Computed values

In the lab, OSr (Fm-3m) shows a bulk modulus of 88 GPa (ultrasonics). DFT-PBEsol predicts that NaCl-type OSr has a bulk modulus B of 94 GPa.

As measured, CuZn (Pm-3m) has a bulk modulus of 116.2 GPa (298 K, adiabatic). revTPSS gives β-brass (CuZn) (Pm-3m) a bulk modulus B of 145 GPa.

In the lab, ZnS (phase not stated) shows a refractive index of 2.3 (approximate). In the lab, ZnS (wurtzite, P63mc) shows a size of the birefringence of 0.02. DFT-HSE06 gives wurtzite ZnS (P63mc) (remark: of the electrons alone, at long wavelengths) a refractive index n of 2.26 and a birefringence magnitude of 0.0201.

r2SCANh predicts that Ge3Sc5 (P63/mcm, No. 193) has an average volume per atom of 20.1 Å³ per atom.

In the lab, CrCl3 (P3212) shows a volume of 22.60 Å³/atom (diffraction). DFT-PBEsol predicts that CrCl3 (C2/m) has an average volume per atom of 23.6 Å³ per atom.

In experiments on HgIn2S4 (Fd-3m), the volume is 22.57 Å³/atom (diffraction). r2SCAN0 predicts that HgIn2S4 (Fd-3m) has an average volume per atom of 22.9 Å³ per atom.

Measurements on Pb3Sc5 (P63/mcm) find a formation enthalpy of -490 kJ/mol (give or take 0.03, by direct synthesis calorimetry). PBE0 gives Pb3Sc5 (P63/mcm, No. 193) an enthalpy of formation of -0.58 eV per atom.

As measured, PbS (Fm-3m) has a shear modulus of 33 GPa (cubic, polycrystal, 293 K, isotropic average from single-crystal data), a Young's modulus of 70.2 GPa (rock salt, ultrasonic sound velocity), a Poisson's ratio of 0.27 (295 K, Voigt-Reuss-Hill average of measured elastic constants), a C11 of 127 GPa (galena, single crystal, 298 K) and a C12 of 29.8 GPa (galena, single crystal, 298 K). vdW-DF2 gives galena (PbS) (Fm-3m) a G (polycrystalline average) of 27.1 GPa, a tensile modulus (isotropic) of 68.2 GPa, an isotropic Poisson's ratio of 0.257, a single-crystal elastic constant C11 of 107 GPa, a single-crystal elastic constant C12 of 16.8 GPa and a single-crystal elastic constant C13 of 16.8 GPa.

In experiments on OsSb2 (Pnnm), a = 5.941, b = 6.687, c = 3.211 Å (diffraction, on the paper's own axes). DFT-PBEsol predicts that marcasite-type OsSb2 has a length of lattice vector a of 5.956 Å.

In experiments on HgSe (F-43m), the Debye temperature is 151 K. BLYP gives tiemannite (HgSe) a longitudinal wave velocity vl of 2.71 km/s, a S-wave velocity VS of 1.37 km/s and a θD of 140 K.

DFT-PBEsol gives Ga2S4Sr (Fddd, No. 70) (remark: of the electrons alone, at long wavelengths) a refractive index n of 2.35 and a birefringence magnitude of 0.257.

As measured, Ba3MgO9Ta2 (P-3m1) has a = 5.774, c = 7.094 Å (1:2 ordered hexagonal perovskite). MS2 predicts that Ba3MgO9Ta2 (P-3m1, No. 164) has a length of lattice vector a of 5.764 Å and a lattice parameter c of 7.082 Å.